Calculated properties

| compound | symmetry | case | experimental value | functional | remark | result |
|---|---|---|---|---|---|---|
| Ba3In2N4 | Pnna | - | - | r²SCAN | - | electronic permittivity by r2SCAN 6.71 |
| Si2P4O3F2 | P21, #4 | - | - | r2SCAN+rVV10 | - | energy above competing phases 37 meV/atom |
| Li2MgIrGe | R3m | - | - | PBE | - | formation energy -0.38 eV per atom |
| Al2GaSe3Br2 | P-3m1, #164 | - | - | r2SCAN+D4 | - | volume 27.0 Å³ per atom |
| CsCl-type RuSi | Pm-3m | - | - | r²SCAN | - | mean absorption of a small sphere in water from 400 to 700 nm 10.5 μm² per μm³ |
| Tl2(C3H6)(B12H12) | P1, #1 | - | - | r2SCAN+rVV10 | - | highest vibration at Γ, without the longitudinal shift 3244 cm⁻¹; strongest Raman line between 700 and 1400 cm⁻¹ 761 cm⁻¹; scattering efficiency of the strongest Raman line between 700 and 1400 cm⁻¹ 244.2 10⁻⁹ per cm and steradian; scattering efficiency of all the Raman lines between 700 and 1400 cm⁻¹, longitudinal ones aside 488.8 10⁻⁹ per cm and steradian; share of the strongest Raman line between 700 and 1400 cm⁻¹ in the spectrum's area 20 % |
| PtI2 (platinum(II) iodide) | P21/c, #14 | temperature: 300, carriers: electrons, doping: 19 | - | phonons at Γ and the response to a field (r2SCAN+D4) | - | static permittivity, as AMSET was given it 8.0; polar phonon's effective energy 12 meV |
| CaSrO2 | P63/mmc, #194 | - | - | r²SCAN | - | formation energy -3.05 eV per atom |
| CsSnBrCl2 | P4/mbm | - | CsSnBrCl2 (alloy, Pm-3m): band gap = 2.42 eV (diffuse reflectance) | G0W0 with spin-orbit coupling | - | calculated band gap 1.74 eV |
| PbGeTeO6 | P312, #149 | - | - | r²SCAN | - | density-of-states mass of the electrons 0.44 mₑ; electron mass in the lightest direction 0.42 mₑ; electron mass in the heaviest direction 0.54 mₑ; electrons' distance to the next band at their edge 2.89 eV; density-of-states mass of the holes 1.15 mₑ; hole mass in the lightest direction 0.45 mₑ |
| PdNa2 | I4/mcm, #140 | - | - | r²SCAN | - | density 3.62 g/cm³; energy above competing phases 10 meV/atom; cohesive energy 2.17 eV/atom; states at Fermi level 0.28 per eV per atom |
| Sc4CaP4 | I4/mmm, #139 | - | - | PBEsol, Reuss's bound at 300 K | - | Reuss bulk modulus at 300 K by PBEsol 74.8 GPa |
| Tl4BSe3Cl | R3m, #160 | - | - | r²SCAN | - | formation energy -0.54 eV per atom |
| Au3LiTe2 | R-3m, #166 | - | - | r2SCAN+rVV10 | - | density 8.42 g/cm³; energy above competing phases 185 meV/atom; cohesive energy 3.16 eV/atom |
| Zn3Y | Pnma, #62 | - | volume = 18.62 Å³/atom (diffraction) | r²SCAN | - | volume 18.1 Å³ per atom |
| Rb2Au3Te3 | P-62m | - | - | r2SCAN+rVV10 | - | formation energy -0.49 eV per atom |
| SrNb2WSe6 | P-6 | - | - | r2SCAN+rVV10 with independent particles and r2SCAN+rVV10's gap | - | electronic permittivity by independent particles 11.20; spread of the onset of absorption between polarisations 0.64 eV |
| Li2WO4 | P21/c | window: 700 1400 | - | r²SCAN | with a line 99% as strong at 759 cm⁻¹ | strongest Raman line between 700 and 1400 cm⁻¹ 857 cm⁻¹ |
| ZnVB | Cmcm, #63 | - | - | r²SCAN | - | calculated band gap 0.00 eV |
| BiSiBr5 | P21/m | - | - | r2SCAN+D4 | - | net magnetic moment 0.00 μB per atom |
| Zn2Cu4Pd | I4/mmm, #139 | - | - | r²SCAN | - | calculated band gap 0.00 eV |
| LiGe2N3 | Cmc21 | - | - | r2SCAN+rVV10 | - | volume 11.0 Å³ per atom |
| AlGaLi2O4 | P2/m, #10 | - | - | a calculation of effective masses (r2SCAN on HSE06's structure, without spin-orbit coupling) | - | mean hole mass 2.53 mₑ; density-of-states mass of the electrons 0.51 mₑ; electron mass in the lightest direction 0.42 mₑ; electron mass in the heaviest direction 0.75 mₑ; electrons' distance to the next band at their edge 2.60 eV; density-of-states mass of the holes 7.63 mₑ |
| WOSBr6 | C2, #5 | - | - | the Bethe-Salpeter equation (on r2SCAN's bands) | - | binding energy of the lowest singlet exciton by the Bethe-Salpeter equation 0.314 eV; height of the first bright exciton above the lowest singlet 0.000 meV; total oscillator strength of the first bright exciton 0.19 per nm³; best-polarised oscillator strength of the first bright exciton 0.6 per nm³; height of the lowest singlet exciton above the lowest triplet 146.5 meV |
| orthorhombic cadmium diphosphide | - | - | CdP2 (P43212): refractive index = 3.422 (single crystal, at 632.8 nm, in the basal plane, 293 K) | r2SCAN, of the electrons alone, at long wavelengths | - | birefringence 0.120; refractive index 2.962 |
| ScPtTe4 | P-3m1, #164 | element: Te | - | r²SCAN | - | mean screening shift of Te 3d5/2 0.24 eV |
| Li2CsSb | Pmmn, #59 | - | - | r²SCAN | - | calculated band gap 1.23 eV |
| TiLi4GeO6 | Cm, #8 | - | - | r2SCAN, quasi-harmonic to first order | - | mean linear thermal expansion at 300 K by r2SCAN 14.0 10⁻⁶/K; mean linear thermal expansion from 300 to 1000 K by r2SCAN 17.3 10⁻⁶/K; mean Grüneisen parameter at 300 K by r2SCAN 1.04; thermal pressure coefficient at 300 K by r2SCAN 2.84 MPa/K |
| HfMgF6 | R-3, #148 | - | - | r2SCAN+rVV10 | - | volume 13.5 Å³ per atom |
| In5CaN2 | P-3m1, #164 | wavelength: 633, thickness: 10 | - | r2SCAN+rVV10, from the optical spectrum | - | plasma energy of the free electrons 4.54 eV |
| MgBaSbH | P4/nmm, #129 | - | - | HSE06 | - | calculated band gap 1.45 eV |
| In3TaTe4 | I-43m | - | - | HSE06 | - | calculated least direct gap 1.48 eV |